Calculations on the (11-20) face of rhombohedral InBiTe2 [No. 160] (6.6 Å thick) with HSE06 yield an EA of 3.85 eV. With MEAM (force field), we obtain for Fe3Pt [P63/mmc] a V/N of 12.6 Å³/atom. When Fe3Pt (Pm-3m) is measured, the volume is 14.49 Å³/atom (diffraction). With r2SCAN, we obtain for the (11-20) face of trigonal Li2UN2 [No. 164] (3.4 Å thick) an ionization potential of 2.35 eV. With PBEsol, we obtain for Sc substituting for La in LiLa2FeO6 [R-3] (1 in 8) (remark: not the ground state) a calculated max. energy gap near EF of 0.709 eV and a calculated electronic gap between occupied and empty levels of 0.709 eV. Calculations on the (110) face of tetragonal AuCu2 [No. 139] (8.6 Å thick) with HSE06 yield a density of states N(E) averaged over approximately EF ± 0.2 eV of 0.235 states/eV per atom. Calculations on a substitutional Cd impurity at the Ga site (CdGa) in tetragonal Ga2Al [No. 123] (substituted fraction x = 1/36) with HSE06 yield a density of states N(E) averaged over approximately EF ± 0.4 eV of 0.348 states/eV per atom. Calculations on tetragonal CuAgMnSiS4 [No. 82] with SevenNet-0 (machine-learned potential) yield a formation energy per atom of -0.46 eV atom⁻¹. With HSE06, we obtain for the (001) surface of Pb2O3 [Pnma] (11.7 Å film) (remark: doubtful: the cells may differ in a second way, such as a distortion that only some of them made, so their differences needn't come from the stated change) a γ_surf of 0.45 J/m². Calculations on the (110) surface of KAuC2 [P4/mmm] (14.9 Å film) with optB88-vdW yield an ionization potential of 5.17 eV. With PBEsol, we obtain for Mn4Co8SiGe3 [Pm-3m] a formation energy referenced to the Fm-3m phases of MnCo2Si and MnCo2Ge of 0.643 meV per atom. With PET-MAD-S 1.6+D3(BJ) (machine-learned potential), we obtain for the (100) surface of Sr2OPo [P4/nmm] (9.6 Å film) a γ_surf of 0.77 J/m². Calculations on orthorhombic Cs2CuMnI3Cl3 [No. 42] with PBEsol+SOC yield a magnetic moment per atom of 0.40 μB/atom. With HSE06, we obtain for the (110) face of orthorhombic CdHg2Te3 [No. 22] (6.0 Å thick) a calculated lowest direct band-gap energy E_dir of 1.828 eV. With TM, we obtain for monoclinic Pt5P2 [No. 15] a density of states N(E) averaged over approximately EF ± 0.4 eV of 0.427 states/eV per atom. With N12, we obtain for hexagonal Sc2CS [No. 194] a density of states N(E) averaged over approximately EF ± 0.2 eV of 0.072 states/eV per atom. With SevenNet-l3i5 (machine-learned potential), we obtain for a neutral vacant O site (VO) (site 8 of 9) in trigonal La5LuO9 [No. 156] (45-site supercell, all Δμ = 0 relative to the elemental phases) a formation energy E_f of 5.83 eV. With HSE06, we obtain for trigonal NaTl2CrCl6 [No. 164] a magnetic moment per atom of 0.30 μB/atom. Calculations on Ni substituting for Pd (site 2 of 4) in LaY2Pd9 [P4/mmm] (1 in 18) with r2SCAN+rVV10 yield a ΔE_sub of 1.17 eV. Calculations on a (100)-oriented slab of Ni2AuGa (~9 Å thick, indexed on the ordered crystal's axes, outermost Ni replaced by Pd) with r2SCAN yield a work function φ of 4.33 eV. With r2SCAN, we obtain for a substitutional Au impurity at the Zn site (AuZn) (site 3 of 5) in tetragonal Ba2AgZn7 [No. 115] (substituted fraction x = 1/28) a density of states N(E) averaged over approximately EF ± 0.4 eV of 0.572 states/eV per atom. With r2SCAN+D3(BJ), we obtain for Hf2VS4Se2 [C2/m] an a-axis lattice constant of 18.44 Å, a b-axis length of 3.610 Å, a c-axis lattice parameter of 5.886 Å, a density ρ of 5.884 g/cm^3, a mean nearest-neighbour distance of 2.472 Å and a cell angle beta (conventional cell) of 90.14 °. Calculations on the (110) surface of IrRhGe4 [I41/amd] (4.2 Å film) with r2SCAN yield a work function φ of 4.75 eV. With HSE06, we obtain for orthorhombic Cs2AgAuCl2F4 [No. 69] a density ρ of 4.859 g/cm^3, a mean nearest-neighbour distance of 2.373 Å, an a-axis lattice constant of 9.483 Å, a b-axis length of 9.953 Å and a c-axis lattice parameter of 10.39 Å. With HSE03+SOC, we obtain for the (11-20) face of hexagonal CaCuSb [No. 194] (4.4 Å thick) an ionization potential of 4.34 eV.